Computed values

* MgCd5S6 (P3m1): PET-OMAD-S+D3(BJ) (machine-learned potential) volume per atom 23.7 Å³/atom
* CuZnO2 (F-43m): revPBE volume per atom 12.3 Å³/atom
* lead zirconate titanate 50/50 (Pb2ZrTiO6) (P4/mmm, #123): PBEsol volume per atom 13.2 Å³/atom
* Si4C3Ge (Cm), -4.5% uniaxial strain along [100]: PBE volume per atom 12.6 Å³/atom
* Hf2Au (I4/mmm, #139), -2.25% strain applied along the [100] axis: PBEsol volume per atom 19.8 Å³/atom [experimental value: unstrained Hf2Au (I4/mmm): volume 20.19 Å³/atom (diffraction)]
* Pb3Ti2SnO9 (Pm): r2SCAN volume per atom 13.1 Å³/atom
* CaY2CrO6 (R-3, #148): PBEsol+U volume per atom 12.6 Å³/atom
* ordered Si0.5Ge0.25Sn0.25 (P3m1, #156): SevenNet-l3i5 (machine-learned potential) volume per atom 24.5 Å³/atom
* Li4FeTe3O12 (P2): PBE+U volume per atom 11.3 Å³/atom
* Pd7Ga3 (C2/m, #12), (001)-plane biaxial strain: -2%: r2SCAN volume per atom 14.4 Å³/atom
* WMo2S6 (Cm, #8), -1.5% strain applied along the [010] axis: MACE-MPA-0+D3(BJ) (machine-learned potential) volume per atom 17.5 Å³/atom
* ZrZn3 (Pm-3m, #221): WC volume per atom 16.0 Å³/atom
* KLiZnS2 (I-4m2): PET-OMat-S (machine-learned potential) volume per atom 21.1 Å³/atom
* LaTiAl2O6 (R32, #155), pressurized to 8 GPa: SevenNet-0 (machine-learned potential) volume per atom 10.1 Å³/atom
* AlVN2H (P-6m2, #187), (0001)-plane biaxial strain: +1%: PET-OMat-S (machine-learned potential) volume per atom 9.2 Å³/atom
* Pb3ZrTi2O9 (Pmm2, #25), (100)-plane biaxial strain: +2%: r2SCAN volume per atom 13.9 Å³/atom
* Zn2SnSiO6 (R3, #146), (11-20)-plane biaxial strain: +1%: LDA volume per atom 9.8 Å³/atom
* CdGe2ZnSe4 (P4mm, #99), pressurized to 3 GPa: optB88-vdW volume per atom 23.2 Å³/atom
* Pb2TiSnO6 (I4mm), +0.5% biaxial strain in the (001) plane: MACE-MPA-0 (machine-learned potential) volume per atom 15.0 Å³/atom
* ZrSi3O8 (Immm, #71): PBEsol volume per atom 9.1 Å³/atom
* SnGeCO (P3m1, #156): PBE volume per atom 16.0 Å³/atom
* hafnium dioxide (HfO2) (Pbca, #61), (001)-plane biaxial strain: +2.4%: PBE volume per atom 12.0 Å³/atom [experimental value: unstrained HfO2 (Pbca): volume 11.04 Å³/atom (diffraction)]
* Hf2Ti2AlN3 (P-3m1, #164), (0001)-plane biaxial strain: +1.5%: PET-MAD-S 1.6 (machine-learned potential) volume per atom 12.7 Å³/atom
* Mg5ZnS6 (C2/m, #12): SevenNet-0 (machine-learned potential) volume per atom 17.6 Å³/atom
* Ba2GaVO6 (Pmm2, #25): PET-OMAD-S (machine-learned potential) volume per atom 12.6 Å³/atom
* K2Ag2SeTe (P4mm, #99): PBE volume per atom 29.4 Å³/atom
* WMoSe3Te (P3m1, #156), -1.5% strain applied along the [1-100] axis: rev-vdW-DF2 volume per atom 21.5 Å³/atom
* MoSn3S8 (R-3m, #166), (11-20)-plane biaxial strain: -3.6%: MACE-MPA-0 (machine-learned potential) volume per atom 22.2 Å³/atom
* RbLuSn2O6 (Amm2, #38), pressurized to 1.5 GPa: PBEsol volume per atom 13.2 Å³/atom
* Ga2AsSb (P-4m2), at 3 GPa: PBE volume per atom 20.8 Å³/atom
* wurtzite ZnSe (P63mc): r2SCAN volume per atom 22.6 Å³/atom [experimental value: volume 22.39 Å³/atom (diffraction)]
* Mg2Zn2SeTe3 (Pm, #6), (001)-plane biaxial strain: +3%: PBEsol volume per atom 30.1 Å³/atom